Computed values

r2SCAN run on strontium oxide (Sr₄O₃) (No. 215) finished: volume = 26.6 Å^3/atom
r2SCAN run on indium aluminum antimonide (In₃AlSb₄) (No. 38) finished: volume = 33.7 Å^3/atom
MEAM (force field) run on intermetallic MnFe₇ (No. 65) finished: volume = 11.8 Å^3/atom
HISS run on Ti4NiPt3Ge4 (P-43m) finished: volume = 16.5 Å^3/atom
PBEsol run on KGeH3 (P21/m) finished: volume = 16.0 Å^3/atom
r2SCAN run on intermetallic W₃Ga (No. 223) finished: volume = 15.4 Å^3/atom
r2SCAN run on manganese silver sulfide (MnAg₃S₄) (No. 121) finished: volume = 21.6 Å^3/atom
r2SCAN run on Sc4Mn4Pb3Si (I4mm) finished: volume = 20.8 Å^3/atom
rev-vdW-DF2 run on CdSn2Se3 (I4/mmm) finished: volume = 26.1 Å^3/atom
PBEsol run on SbVO₄ (No. 14) (remark: not the ground state) finished: volume = 11.0 Å^3/atom
PBEsol run on Ta3VW2 (P4/mmm) finished: volume = 16.2 Å^3/atom
PBEsol run on sodium lithium vanadium sulfide (NaLiV₂S₄) (No. 164) finished: volume = 14.9 Å^3/atom
PBEsol run on Na3LuCl6 (R-3) finished: volume = 25.6 Å^3/atom
r2SCAN run on four-layer hexagonal barium ruthenium trioxide finished: volume = 13.5 Å^3/atom [expt.: BaRuO3 (R-3m): volume 13.78 Å³/atom (diffraction)]
SevenNet-0 (machine-learned potential) run on Ta4NbMo5 (P4/mmm) finished: volume = 16.9 Å^3/atom
MACE-MPA-0 (machine-learned potential) run on intermetallic Hf₃Pd₅ (No. 123) finished: volume = 17.7 Å^3/atom